First-principles data

GeSi5N8 [Pm] (-3% uniaxial strain along [010]) was studied in PBE, where its a-axis length equals 7.761 Å, its cell length b equals 2.866 Å, its unit-cell parameter c equals 7.785 Å, its theoretical density equals 3.593 g/cc, its average distance from each atom to its closest neighbor equals 1.738 Å and its minimum first-shell coordination distance d_min of N equals 1.720 Å.

Within PBEsol, CuSeO4 [Cmcm] is found to have an a-axis length of 5.495 Å, a cell length b of 8.039 Å, a unit-cell parameter c of 6.483 Å, a theoretical density of 4.789 g/cc, an average distance from each atom to its closest neighbor of 1.721 Å and a minimum first-shell coordination distance d_min of O of 1.661 Å.

Within PBEsol, AlGa2P3 [Cmc21] (+2.4% biaxial strain in the (100) plane) is found to have an a-axis length of 3.795 Å, a cell length b of 20.43 Å, a unit-cell parameter c of 6.478 Å, a theoretical density of 3.430 g/cc, an average distance from each atom to its closest neighbor of 2.373 Å and a minimum first-shell coordination distance d_min of Ga of 2.370 Å.

Within PBEsol, Na2Zn2SiSe [P4mm] (-1.5% biaxial strain in the (001) plane) is found to have an a-axis length of 4.097 Å, a unit-cell parameter c of 7.133 Å, a theoretical density of 3.935 g/cc, an average distance from each atom to its closest neighbor of 2.659 Å, a minimum first-shell coordination distance d_min of Se of 2.765 Å and a first-shell Se bond distance (max.) of 3.004 Å.

NiCo2Fe3 [Cmmm] (-1% uniaxial strain along [010]) was studied in PBE, where its a-axis length equals 3.874 Å, its cell length b equals 11.58 Å, its unit-cell parameter c equals 3.062 Å, its theoretical density equals 8.318 g/cc, its average distance from each atom to its closest neighbor equals 2.456 Å and its minimum first-shell coordination distance d_min of Co equals 2.442 Å.

Within PBEsol, ordered Hf1.5Zr1.5Al3C5 [P-3m1] (-3% uniaxial strain along [0001]) is found to have an a-axis length of 3.343 Å, a unit-cell parameter c of 26.57 Å, a theoretical density of 7.044 g/cc, an average distance from each atom to its closest neighbor of 2.119 Å, a minimum first-shell coordination distance d_min of Al of 1.931 Å and a first-shell Al bond distance (max.) of 2.048 Å.

Measurements on ZnCs2Br4 (Pnma) find a = 10.196, b = 7.77, c = 13.517 Å (diffraction, on the paper's own axes). Within r²SCAN, ZnCs2Br4 [Pnma] (+1.5% uniaxial strain along [010]) is found to have an a-axis length of 10.26 Å, a cell length b of 7.865 Å, a unit-cell parameter c of 13.49 Å, a theoretical density of 3.970 g/cc, an average distance from each atom to its closest neighbor of 2.777 Å and a minimum first-shell coordination distance d_min of Zn of 2.408 Å.

Ag2Mg [Immm] was studied in LDA, where its a-axis length equals 3.039 Å, its cell length b equals 3.760 Å, its unit-cell parameter c equals 8.713 Å, its theoretical density equals 8.008 g/cc, its average distance from each atom to its closest neighbor equals 2.817 Å and its minimum first-shell coordination distance d_min of Mg equals 2.817 Å.

Within PBE, Sc4In3N7 [C2/m] (-2% uniaxial strain along [010]) is found to have an a-axis length of 10.35 Å, a cell length b of 4.506 Å, a unit-cell parameter c of 7.318 Å, a theoretical density of 6.120 g/cc, an average distance from each atom to its closest neighbor of 2.233 Å and a minimum first-shell coordination distance d_min of N of 2.213 Å.

Ti2FeMnO6 [R3] (at 4.5 GPa) was studied in PBEsol, where its a-axis length equals 4.996 Å, its unit-cell parameter c equals 13.72 Å, its theoretical density equals 5.081 g/cc, its average distance from each atom to its closest neighbor equals 1.913 Å, its minimum first-shell coordination distance d_min of Fe equals 2.002 Å and its first-shell Fe bond distance (max.) equals 2.111 Å.

Si2GeO6 [C222] was studied in PBEsol, where its a-axis length equals 5.172 Å, its cell length b equals 9.083 Å, its unit-cell parameter c equals 5.695 Å, its theoretical density equals 2.790 g/cc and its average distance from each atom to its closest neighbor equals 1.640 Å.

ordered Cs0.5K0.5I [R-3m] (at 2 GPa) was studied in PBEsol, where its a-axis length equals 4.904 Å, its unit-cell parameter c equals 24.84 Å, its theoretical density equals 4.100 g/cc, its average distance from each atom to its closest neighbor equals 3.446 Å and its average distance from the I site to its 6 nearest neighbors equals 3.512 Å.

ordered Sn0.25Si0.25Ge0.5 [P-4m2] was studied in r²SCAN, where its a-axis length equals 4.108 Å, its unit-cell parameter c equals 5.863 Å, its theoretical density equals 4.901 g/cc and its average distance from each atom to its closest neighbor equals 2.485 Å.

Within PBE, ordered ZnSn0.5Si0.25Ge0.25O3 [R3] is found to have an a-axis length of 5.168 Å, a unit-cell parameter c of 27.21 Å, a theoretical density of 6.268 g/cc and an average distance from each atom to its closest neighbor of 1.924 Å.

Ti2YCsO6 [P4/mmm] was studied in PBE, where its a-axis length equals 3.997 Å, its unit-cell parameter c equals 7.812 Å, its theoretical density equals 5.503 g/cc and its average distance from each atom to its closest neighbor equals 2.119 Å.

In experiments on LiMgAs (F-43m), a = 6.183 Å (cubic MgAgAs type (C1b, half-Heusler), X-ray powder diffraction). LiMgAs [F-43m] was studied in PBE, where its a-axis length equals 6.204 Å, its theoretical density equals 2.953 g/cc, its average distance from each atom to its closest neighbor equals 2.686 Å, its minimum first-shell coordination distance d_min of Li equals 2.686 Å and its first-shell Li bond distance (max.) equals 2.686 Å.

Within PBE+D3(BJ), SnTiS3Se [P3m1] is found to have an a-axis length of 3.557 Å, a unit-cell parameter c of 11.66 Å, a theoretical density of 4.441 g/cc and an average distance from each atom to its closest neighbor of 2.516 Å.

Within PBEsol, ordered Sn0.25Ge0.75O2 [P2] (+2% uniaxial strain along [001]) is found to have an a-axis length of 4.411 Å, a cell length b of 5.420 Å, a unit-cell parameter c of 5.010 Å, a theoretical density of 6.444 g/cc, an average distance from each atom to its closest neighbor of 1.894 Å and a minimum first-shell coordination distance d_min of O of 1.861 Å.

ordered Mg1.5Zn1.5Al2N4 [C2] was studied in r²SCAN, where its a-axis length equals 10.75 Å, its cell length b equals 6.781 Å, its unit-cell parameter c equals 5.509 Å, its theoretical density equals 4.045 g/cc, its average distance from each atom to its closest neighbor equals 1.940 Å and its β angle of the conventional unit cell equals 91.46 °.

ordered Cd0.5Zn0.5O [P3m1] was studied in PBE, where its a-axis length equals 3.443 Å, its unit-cell parameter c equals 5.702 Å, its theoretical density equals 5.951 g/cc and its average distance from each atom to its closest neighbor equals 2.050 Å.

ZrTaTi2Si4 [Pmmm] (at 8 GPa) was studied in PBEsol, where its a-axis length equals 3.585 Å, its cell length b equals 4.312 Å, its unit-cell parameter c equals 7.531 Å, its theoretical density equals 6.850 g/cc, its average distance from each atom to its closest neighbor equals 2.584 Å and its minimum first-shell coordination distance d_min of Si equals 2.568 Å.

Within PBE+U, CoTl2SiO4 [Pc] is found to have an a-axis length of 5.442 Å, a cell length b of 5.783 Å, a unit-cell parameter c of 9.649 Å and a β angle of the conventional unit cell of 123.4 °.

Ti3Nb2Ru5 [P2/m] (+0.8% uniaxial strain along [100]) was studied in r²SCAN, where its a-axis length equals 6.988 Å, its cell length b equals 3.093 Å, its unit-cell parameter c equals 6.950 Å, its theoretical density equals 9.229 g/cc, its average distance from each atom to its closest neighbor equals 2.668 Å and its minimum first-shell coordination distance d_min of Ti equals 2.642 Å.

NiCoFe2B4 [Pm] (+2% biaxial strain in the (010) plane) was studied in PBEsol, where its a-axis length equals 4.017 Å, its cell length b equals 2.928 Å, its unit-cell parameter c equals 5.309 Å, its theoretical density equals 7.248 g/cc, its average distance from each atom to its closest neighbor equals 1.947 Å and its minimum first-shell coordination distance d_min of Co equals 2.100 Å.

Within r²SCAN, Pb3Sn2ZnS6 [P4mm] (at 1 GPa) is found to have an a-axis length of 4.111 Å, a unit-cell parameter c of 17.33 Å, a theoretical density of 6.330 g/cc, an average distance from each atom to its closest neighbor of 2.635 Å, a minimum first-shell coordination distance d_min of Sn of 2.701 Å and a first-shell Sn bond distance (max.) of 2.908 Å.

ordered RuGe0.25Si0.75 [R3] (-2% biaxial strain in the (0001) plane) was studied in PBEsol, where its a-axis length equals 6.524 Å, its unit-cell parameter c equals 8.369 Å, its theoretical density equals 9.063 g/cc, its average distance from each atom to its closest neighbor equals 2.379 Å, its minimum first-shell coordination distance d_min of Si equals 2.363 Å and its first-shell Si bond distance (max.) equals 2.997 Å.

PdPtSe4 [P21/c] (at 1 GPa) was studied in rev-vdW-DF2, where its a-axis length equals 5.871 Å, its cell length b equals 5.959 Å, its unit-cell parameter c equals 7.170 Å, its theoretical density equals 8.174 g/cc, its average distance from each atom to its closest neighbor equals 2.459 Å and its minimum first-shell coordination distance d_min of Se equals 2.447 Å.

Within PBE, Ni2PdPt3Co2 [Pmm2] (-1% biaxial strain in the (100) plane) is found to have an a-axis length of 3.790 Å, a cell length b of 3.782 Å, a unit-cell parameter c of 7.428 Å, a theoretical density of 14.46 g/cc, an average distance from each atom to its closest neighbor of 2.602 Å and a minimum first-shell coordination distance d_min of Pd of 2.631 Å.

Within r²SCAN, InH2F [P4/mmm] (+0.75% uniaxial strain along [001]) is found to have an a-axis length of 3.750 Å, a unit-cell parameter c of 4.322 Å, a theoretical density of 3.710 g/cc, an average distance from each atom to its closest neighbor of 1.947 Å, a minimum first-shell coordination distance d_min of H of 1.875 Å and a first-shell H bond distance (max.) of 1.875 Å.

ordered Sn0.25Ge0.5Si0.25O2 [Immm] was studied in PBEsol, where its a-axis length equals 5.850 Å, its cell length b equals 6.257 Å, its unit-cell parameter c equals 6.387 Å, its theoretical density equals 5.967 g/cc, its average distance from each atom to its closest neighbor equals 1.851 Å and its minimum first-shell coordination distance d_min of Si equals 1.772 Å.

Within PBEsol, ordered GaAs0.5Sb0.5 [P3m1] is found to have an a-axis length of 4.154 Å, a unit-cell parameter c of 20.55 Å, a theoretical density of 5.451 g/cc and an average distance from each atom to its closest neighbor of 2.515 Å.

GaB5N3P3 [P3m1] (at 1.5 GPa) was studied in r2SCAN+D3(BJ), where its a-axis length equals 2.769 Å, its unit-cell parameter c equals 17.38 Å, its theoretical density equals 3.722 g/cc, its average distance from each atom to its closest neighbor equals 1.735 Å, its minimum first-shell coordination distance d_min of B equals 1.547 Å and its first-shell B bond distance (max.) equals 1.895 Å.